First-principles data

With PBE0, we obtain for yttrium aluminum nitride (YAlN<sub>2</sub>) in P3m1, no. 156 a theoretical bandgap of 3.61 eV.
Calculations on GeSi<sub>2</sub> in P-3m1, no. 164 (+2.4% [1-100] uniaxial strain) with rSCAN yield a theoretical bandgap of 0.61 eV.
With HSE06@PBE, we obtain for cesium potassium silver antimonide (Cs<sub>3</sub>KAg<sub>2</sub>Sb<sub>2</sub>) in Pm, no. 6 (biaxially strained by +1.5% in the (001) plane) a theoretical bandgap of 1.61 eV.
With PBEsol+D3, we obtain for In<sub>3</sub>GaSbAs<sub>3</sub> in Pmm2, no. 25 a theoretical bandgap of 0.00 eV.
Experiment gives InAs (wurtzite, P63mc) a band gap of 0.44 eV (nanostructure, 300 K, polarized photocurrent spectroscopy). Calculations on wurtzite InAs with B3PW91 (remark: doubtful: the run may have ended in a false, metastable or unconverged electronic or spin state) yield a theoretical bandgap of 0.00 eV.
Measurements on unstrained PtGe (Pnma) find a band gap of 0 eV (a metal, no gap). With DFT (LDA), we obtain for MnP-type PtGe in Pnma (+2.25% shear strain between [001] and [010]) a theoretical bandgap of 0.00 eV.
Calculations on strontium titanium tin oxide (Sr<sub>3</sub>Ti<sub>2</sub>SnO<sub>9</sub>) in P4/mmm, no. 123 (-2.4% [100] uniaxial strain) with DFT-PBEsol yield a theoretical bandgap of 1.79 eV.
Calculations on InGa4AlN6 in Cm with DFT (LDA) yield a theoretical bandgap of 1.66 eV.
With GFN1-xTB (tight binding), we obtain for MoSi4C5 in P3m1 a theoretical bandgap of 0.00 eV.
Calculations on a sheet of Hf2Sn2TeS3Se4 with HSE06@PBE yield a theoretical bandgap of 0.54 eV.
Calculations on intermetallic SmAuGa<sub>3</sub> in I-4m2, no. 119 with DFT-PBE yield a theoretical bandgap of 0.00 eV.
Calculations on FeZnSSe in Cm, no. 8 (biaxially strained by +2.4% in the (001) plane) with vdW-DF-cx yield a theoretical bandgap of 0.00 eV.
With HSE06@PBE, we obtain for MgCd3S2Se2 in P3m1 (on the lattice of MgZn3S2Se2) a theoretical bandgap of 2.16 eV.
In experiments on Se (P3221), the band gap is 1.74 eV. Calculations on trigonal Se with r2SCAN+D4 (remark: doubtful: it relaxed to a cell whose proportions differ from the given one's by over 8%) yield a theoretical bandgap of 1.14 eV.
Calculations on YAlS3 in R-3c with HSE06@PBE yield a theoretical bandgap of 2.39 eV.
Calculations on Co3NiSi4 in R3 (-4.5% uniaxial strain along [1-100]) with DFT-PBE yield a theoretical bandgap of 0.00 eV.
Measurements on Si (Fd-3m) find a band gap of 1.11 eV (cubic). Calculations on diamond cubic Si in Fd-3m with hybrid DFT (HSE06) yield a theoretical bandgap of 1.17 eV.
With hybrid DFT (HSE06), we obtain for yttrium indium copper oxide (YIn<sub>2</sub>Cu<sub>3</sub>O<sub>6</sub>) in C2/m, no. 12 a theoretical bandgap of 2.41 eV.
With PBE0@PBE, we obtain for LiAsF6 in R-3 (+1.6% biaxial strain in the (0001) plane, other dimensions held) a theoretical bandgap of 8.98 eV.
Calculations on NaLiTa2O6 in R3 (-0.75% uniaxial strain along [0001]) with DFT (LDA) yield a theoretical bandgap of 3.14 eV.
Calculations on anti-Ruddlesden-Popper Ca4Sb2O in I4/mmm (on the lattice of Ca4Bi2O) with DFT-PBE yield a theoretical bandgap of 0.97 eV.
With DFT-PBE, we obtain for a sheet of Sb<sub>2</sub>Te<sub>2</sub>Se (under an in-plane biaxial strain of +4%) a theoretical bandgap of 0.59 eV.
With HSE06@PBE, we obtain for La<sub>2</sub>O<sub>2</sub>Se in P-3m1, no. 164 (-1% [0001] uniaxial strain) a theoretical bandgap of 3.71 eV.
With WC, we obtain for intermetallic IrNi in Cmmm, no. 65 a theoretical bandgap of 0.00 eV.
Calculations on LiCuB<sub>2</sub>Si<sub>2</sub> in P-3m1, no. 164 (under an applied pressure of 3 GPa) with r2SCAN+D4 yield a theoretical bandgap of 0.00 eV.
Calculations on magnesium cadmium zinc oxide (MgCdZn<sub>2</sub>O<sub>4</sub>) in P3m1, no. 156 (biaxially strained by -1.5% in the (0001) plane) with DFT (r2SCAN) yield a theoretical bandgap of 0.75 eV.
Experimentally, AlSb (F-43m) has a band gap of 1.6 eV. With LDA (VWN), we obtain for B3 AlSb a theoretical bandgap of 1.17 eV.
Calculations on intermetallic Fe<sub>3</sub>PtNi<sub>3</sub> in R3m, no. 160 (biaxially strained by +2.4% in the (0001) plane) with DFT (LDA) yield a theoretical bandgap of 0.00 eV.
Calculations on intermetallic ZrGa<sub>12</sub> in Fm-3m, no. 225 with RPBE yield a theoretical bandgap of 0.00 eV.
With DFT-PBEsol, we obtain for intermetallic InGa<sub>2</sub>Bi<sub>3</sub> in P3m1, no. 156 a theoretical bandgap of 0.00 eV.
With PBE0@PBE, we obtain for a sheet of Sn<sub>3</sub>PbS<sub>2</sub>Se<sub>2</sub> (under an in-plane biaxial strain of +0.75%) a theoretical bandgap of 2.36 eV.
With DFT-PBEsol, we obtain for intermetallic LiPdCu in Imma, no. 74 a theoretical bandgap of 0.00 eV.